Formula & Space group & System & Theory & Remark & Result & experiment \\
\hline
BaMgPd$_{2}$Zn$_{2}$ & P-3m1, No. 164 & -0.5% biaxial strain parallel to (11-20) & HSE & - & computed band gap 0.00 eV & - \\
Bi$_{3}$SbS$_{4}$Te$_{2}$ & Cm, No. 8 & - & HSE06+D3(BJ) & - & computed band gap 0.91 eV & - \\
HfIrCu & Cmcm & +1.6% biaxial strain in the (010) plane & PET-OMat-S (machine-learned potential) & without LO-TO splitting & top optical phonon 221 cm-1 & - \\
CaZnSi & Imma & - & PET-OMAD-S (machine-learned potential) & - & energy of formation -0.35 eV/atom & - \\
Cu$_{2}$AgNi$_{3}$O$_{6}$ & C2/m, No. 12 & - & LDA & - & net moment 0.17 μB/atom & - \\
Ga$_{2}$O$_{3}$ & R3m, No. 160 & - & LDA & - & volume 9.9 Å³/atom & Ga2O3 (C2/m): volume 10.44 Å³/atom (273 K, diffraction) \\
Ga$_{4}$AlP$_{2}$As$_{3}$ & R3m, No. 160 & +3% biaxial strain parallel to (0001) & SevenNet-l3i5 (machine-learned potential) & - & volume 23.4 Å³/atom & - \\
SrHOI & P6$_{3}$mc, No. 186 & -1% biaxial strain parallel to (0001) & r²SCAN & - & lowest optical phonon at the zone centre (negative if imaginary) 30.25 cm⁻¹; mean electronic relative permittivity 3.288; long-wavelength refractive index (mean over directions) 1.813; birefringence (extraordinary less ordinary index) -0.007 & - \\
RbAlSiO4 & I-4 & - & vdW-DF-cx & - & mean electron mass 0.49 m_e & - \\
Sr$_{2}$CrNbO$_{6}$ & C2/m, No. 12 & P = 6 GPa & TASK & not the ground state & largest spin moment on one atom 2.771 μB & - \\
NiCd & Pnma & - & rev-vdW-DF2 & - & density of states within about 0.2 eV of the Fermi level 0.623 states/eV per atom & - \\
BeCdO$_{2}$ & I-42d, No. 122 & P = 12 GPa & mBEEF & - & computed band gap 2.21 eV & - \\
Nb6Mo4CoRu & I4/mmm & - & GGA-PBEsol & - & bulk modulus 227 GPa & - \\
Na$_{2}$SrPbBr$_{6}$ & R3, No. 146 & - & GGA-PBEsol & - & energy of formation -1.65 eV/atom & - \\
ScPd$_{2}$Ga & P4/mmm, No. 123 & - & GGA-PBEsol & - & density of states within about 0.2 eV of the Fermi level 0.522 states/eV per atom; mean Fermi velocity 5.055 10⁵ m/s; shear modulus (Hill average) 35.60 GPa; Young's modulus (Hill average) 98.51 GPa; elastic constant C11 159.7 GPa; elastic constant C12 130.6 GPa & - \\
monoclinic HfO$_{2}$ & P2$_{1}$/c, No. 14 & P = 2 GPa & r²SCAN & - & shear modulus (Hill average) 108.8 GPa; Young's modulus (Hill average) 277.5 GPa; Poisson's ratio (Hill average) 0.276; longitudinal speed of sound in a polycrystal 5.827 km/s; transverse speed of sound in a polycrystal 3.242 km/s & HfO2 (P21/c) at ambient pressure: shear modulus 109.2 GPa (powder, sonic resonance at room temperature); HfO2 (monoclinic, P21/c) at ambient pressure: Young's modulus 240 GPa (298 K); HfO2 (phase not stated) at ambient pressure: Poisson's ratio 0.2 \\
Nb3VMo4 & P4/mmm & - & PET-OMat-S (machine-learned potential) & without LO-TO splitting & top optical phonon 292 cm-1 & - \\
Hf$_{4}$ZnC$_{2}$S & P-6m2, No. 187 & - & vdW-DF2 & - & density of states within about 0.2 eV of the Fermi level 0.497 states/eV per atom & - \\
Hg4Zn3Se2Te5 & R3m & - & LDA & - & volume 29.4 Å³/atom & - \\
LaPdMnGe$_{2}$ & I-4m2, No. 119 & P = 10 GPa & LDA & - & net moment 0.00 μB/atom & - \\
Cd$_{3}$HgS$_{2}$Se$_{2}$ & R3m, No. 160 & - & optB86b-vdW & doubtful: it includes the strain energy of another functional's geometry & energy of formation -0.49 eV/atom & - \\
AgCNS & Pnnm, No. 58 & - & GW (G₀W₀@HSE06) & - & computed band gap 4.23 eV & AgCNS (C2/c): band gap 3.4 eV (powder, nanostructure, diffuse reflectance) \\
CuHg$_{2}$AlSe$_{4}$ & I-4, No. 82 & - & HSE & - & energy of formation -0.56 eV/atom & - \\
Ag$_{2}$RhCu & P4mm, No. 99 & in the unit cell of Ir$_{2}$RhCu & HSE & - & computed band gap 0.00 eV & - \\
Zn$_{2}$AlPN$_{4}$ & I-4, No. 82 & - & GGA-PBEsol & - & lowest optical phonon at the zone centre (negative if imaginary) 175.1 cm⁻¹; mean electronic relative permittivity 5.225; long-wavelength refractive index (mean over directions) 2.286; birefringence (extraordinary less ordinary index) -0.039 & - \\
LaLi$_{4}$Ag$_{2}$ & I4/mmm, No. 139 & - & r²SCAN & - & energy of formation -0.03 eV/atom & - \\
YNi$_{2}$In$_{4}$ & I4/mmm, No. 139 & - & SevenNet-l3i5 (machine-learned potential) & without LO-TO splitting & top optical phonon 181 cm-1 & - \\
TiV2Ru & F-43m & - & AM05 & - & computed band gap 0.00 eV & - \\
Sr$_{2}$CuO$_{2}$Cl & R-3m, No. 166 & - & LDA & doubtful & hole mass (harmonic mean over directions) 7.030 m_e & - \\
ZrTaRu$_{2}$ & P4/mmm, No. 123 & - & GGA-PBEsol & - & density of states within about 0.2 eV of the Fermi level 0.823 states/eV per atom; mean Fermi velocity 3.401 10⁵ m/s & - \\
Ga$_{3}$BP$_{4}$ & Amm2, No. 38 & - & GGA-PBEsol & doubtful & static permittivity 12.6 & - \\
MnFe$_{2}$Pb$_{3}$ & Cmmm, No. 65 & - & PBEsol+DMFT & - & largest lasting moment of a d shell in the paramagnet 3.376 μB; largest instantaneous moment of a d shell 3.557 μB & - \\